r²SCAN predicts that Nb₂MoB₂ [P4/mbm] has a density of 8.24 g/cm^3, a decomposition energy ΔEd (compound minus competing phases) of -40 meV per atom, a cohesive energy per atom of 6.87 eV per atom and a N(EF) of 0.26 per eV per atom.
r²SCAN predicts that MnFeAl [P4/nmm] has an average formation energy E_f for a vacancy set of 1.22 eV.
r²SCAN predicts that the (021) facet of Sr₂GaRuO₆ [C2/m] has a surface energy per unit area of 1.30 J/m^2.
r²SCAN predicts that Ba₄Ga₃Si [Pmm2] has a volume of 34.8 A^3/atom.
HSE gives Zn7In8SnP8S8 [P1] a calculated E_gap with SO coupling of 2.02 eV, a density of 4.40 g/cm^3 and a decomposition energy ΔEd (compound minus competing phases) of 76 meV per atom.
r²SCAN predicts that Ag₂Al₁₃ [P1̄] has an elastic shear modulus of 36 GPa and a Young's modulus E of 95 GPa.
r2SCAN+rVV10 predicts that brannerite-type cadmium metavanadate has a heat of formation of -2.34 eV per atom.
r²SCAN predicts that Mg2PtGe2 [C2/m] has a magnetization M of 0.00 μ_B/atom.
r2SCAN+U predicts that Li₂CoSnO₄ [P2/m] has a maximum local magnetic moment of 2.61 μB, a spontaneous magnetization of 0.00 T and an energy of the lowest non-ferromagnetic order relative to the ferromagnetic state of -3 meV per magnetic atom.
r²SCAN gives the (101̄4) facet of alpha-lithium aluminium oxide [R3̄m] a surface energy per unit area of 1.12 J/m^2.
r2SCAN, harmonic gives KTlGeTe₅ [I4/mcm] a r2SCAN-calculated lowest optical vibrational frequency at Γ (minus sign for imaginary modes) of -18 cm-1, a r2SCAN wavenumber of the highest optical mode at Γ excluding the non-analytical term of 215 cm-1, a r2SCAN minimum phonon frequency ω_min over cell-doubling modes (< 0 if imaginary) of -16 cm-1, a largest imaginary phonon frequency (r2SCAN, given as negative, 0 if none) of -18 cm-1 and a highest frequency in the r²SCAN phonon dispersion of 221 cm-1.
r2SCANh predicts that Ca₁₆HfGe₁₅O₄₈ [P1̄] has a density of 5.34 g/cm^3 and a decomposition energy ΔEd (compound minus competing phases) of 64 meV per atom.
r²SCAN gives LaScTeO6 [P-31c] an elastic shear modulus of 56 GPa and a Young's modulus E of 147 GPa.
the study of a defect in DD-RSH-CAM (with r2SCAN's lattice and size correction) predicts that Ti_Hf in monoclinic hafnium(IV) oxide [P2₁/c] has a DD-RSH-CAM donor ionization energy of 5.49 eV, a DD-RSH-CAM acceptor ionisation energy of the defect, measured from the valence band edge of 3.71 eV and a depth of the deepest CTL from the closest band edge (DD-RSH-CAM functional) of 3.15 eV.
r²SCAN predicts that Ba₂Ta₅O₉ [P4/mmm] has a density of 10.35 g/cm^3, a decomposition energy ΔEd (compound minus competing phases) of 15 meV per atom, a cohesive energy per atom of 7.17 eV per atom and a N(EF) of 0.13 per eV per atom.
r2SCAN+rVV10 gives HgZn2SeS2 [Cmc21] a heat of formation of -0.69 eV per atom.
r2SCAN+rVV10 gives Sr3GaGe3 [Imm2] a heat of formation of -0.68 eV per atom.
r²SCAN predicts that Ti₄BeN₂ [Cmcm] has a bulk elastic modulus of 196 GPa.
r2SCAN+rVV10 predicts that Ba₃PdAs₂ [Pnma] has a calculated band gap Eg of 0.43 eV.
the study of a defect (r2SCAN, along one configuration coordinate) predicts that Cu on Ga's site in Ag2Ga2Se3S [C2] has a full width at half height of the defect luminescence band at 300 K of 0.18 eV.
r²SCAN gives M'-YTaO4 [P2/c] a volume of 12.3 A^3/atom. Measurements on YTaO4 (P2/c) find a volume of 12.22 Å³/atom (diffraction).
r²SCAN gives Co8Ni23Ag [P4/mmm] a volume of 10.9 A^3/atom.
r²SCAN gives the (001) surface of La5Pd2Sb [I4/mcm] (remark: on the Sb side of (001), with the saddle 0.63 eV below the gas) a ΔE‡_diss from H₂S(g) (r²SCAN) of 0.00 eV.
r²SCAN predicts that the (112̄) facet of Ti₄CO₅ [C2/m] has a surface energy per unit area of 1.03 J/m^2.
a hydrogen-like model (on r2SCAN+rVV10's band mass) predicts that interstitial Ag in BiSb3Te6 [R-3m] (remark: a hydrogen-like estimate) has a depth of the donor charge transition level from the CBM of 0.00 eV and a depth ΔE of the deepest defect level from the closer of Ec and Ev of 0.00 eV.
r²SCAN predicts that Sc₂HfN₂ [R3̄m] (NM calculation) has a calculated band gap Eg of 0.00 eV.
the study of a defect (r2SCAN, against HSE06's band edges) predicts that vanadium at the Ti position in HfTi₃O₈ [P2/c] has a formation energy of the defect with the Fermi level at mid-gap, under growth conditions that favour it of -0.08 eV and an E_form (lowest-energy defect site, midgap EF, growth conditions favouring the defect) of -0.08 eV.
RPA on RPBE's orbitals, for r2SCAN's lowest face gives α-ThC2 [C2/c] a surface energy in the random phase approximation of 1.29 J/m^2.
HSE gives Ca₅Nb₄O₁₅ [P3̄m1] a calculated band gap Eg of 4.04 eV.
the study of adsorption in HSE06+D4 (starting from r2SCAN's structures) predicts that the (100) facet of Pd₅S₂ [C2/c] (slab: large) has an oxygen adsorption energy E_ads at the HSE06-D4 level of 1.82 eV.
r²SCAN predicts that the (403̄) facet of Pd₅Bi₂ [C2/m] has a work function φ of 4.30 eV.
HSE gives LiHoO₂ [P2₁/c] (remark: 4f levels left out) a calculated band gap Eg of 5.71 eV.